{"formula": "Pb2HfSnO6", "sg": "Imm2", "xc": "DFT (PBEsol)", "remark": "without LO-TO splitting", "maximum zone-center phonon frequency (no LO-TO splitting) [cm⁻¹]": 796}
{"formula": "trigonal Al6PAs2Sb3", "sg": "P3m1", "xc": "revTPSS", "computed smallest valence-to-conduction band gap at the same k-point [eV]": 0.534}
{"formula": "cubic boron arsenide", "sg": "F-43m", "case": "-1.5% strain applied along the [001] axis", "xc": "GFN1-xTB (tight binding)", "computed smallest valence-to-conduction band gap at the same k-point [eV]": 3.319, "experimental value": "unstrained BAs (zinc blende, F-43m): smallest direct gap 4.12 eV (300 K, spectroscopic ellipsometry)"}
{"formula": "VRh", "sg": "Cmmm", "xc": "HISS", "remark": "without LO-TO splitting", "maximum zone-center phonon frequency (no LO-TO splitting) [cm⁻¹]": 387}
{"formula": "orthorhombic intermetallic VIr", "sg": "Cmcm", "xc": "OFR2", "formation energy per atom [eV per atom]": -0.56}
{"formula": "TaSnSe2", "sg": "P-6m2", "xc": "rev-vdW-DF2", "near-Fermi-level density of states (DOS, window half-width ≈ 0.2 eV) [states/eV per atom]": 0.439, "mean magnitude of the group velocity on the Fermi surface [10⁵ m/s]": 5.050, "shear modulus (VRH average) [GPa]": 23.15, "Hill-averaged Young's modulus [GPa]": 61.86, "elastic tensor component C11 [GPa]": 128.5, "elastic tensor component C12 [GPa]": 34.81}
{"formula": "tetragonal beryllium zinc selenide (BeZn4Se5)", "sg": "I-4m2", "xc": "PET-MAD-S 1.6 (machine-learned potential)", "K0 [GPa]": 63}
{"formula": "tetragonal Rb5KSOTe", "sg": "P4mm", "xc": "DFT (PBEsol)", "lowest optical-branch frequency at the BZ center (negative for an imaginary mode) [cm⁻¹]": 28.74}
{"formula": "MgK2ZnH6", "sg": "Fm-3m", "xc": "DFT (LDA)", "formation energy per atom [eV per atom]": -0.36}
{"formula": "CsK2Bi", "sg": "Fm-3m", "xc": "DFT (r2SCAN)", "lowest optical-branch frequency at the BZ center (negative for an imaginary mode) [cm⁻¹]": 45.07, "directionally averaged lattice thermal conductivity κL at 300 K [W m-1 K-1]": 0.444, "isotopically pure lattice thermal conductivity κ_pure at 300 K, averaged over x, y and z [W m-1 K-1]": 0.445}
{"formula": "cubic cadmium magnesium platinum antimonide (CdMgPtSb)", "sg": "F-43m", "xc": "N12-SX", "computed bandgap [eV]": 0.00}
{"formula": "Zr2NbIr2", "sg": "Immm", "xc": "hybrid DFT (HSE06)", "lowest optical-branch frequency at the BZ center (negative for an imaginary mode) [cm⁻¹]": 67.05}
{"formula": "tetragonal intermetallic Ba3Ca", "sg": "P4/mmm", "xc": "WC", "average volume per atom [Å³/atom]": 49.5}
{"formula": "TaRu4CN4", "sg": "P3m1", "xc": "DFT (PBEsol)", "average volume per atom [Å³/atom]": 10.2}
{"formula": "tetragonal intermetallic Zr2Mg", "sg": "I4/mmm", "case": "with the lattice vectors of Zr2Cd", "xc": "r2SCAN+SOC", "computed bandgap [eV]": 0.00}
{"formula": "tetragonal lead metatantalate", "sg": "P4/mmm", "xc": "SOGGA", "average volume per atom [Å³/atom]": 13.8}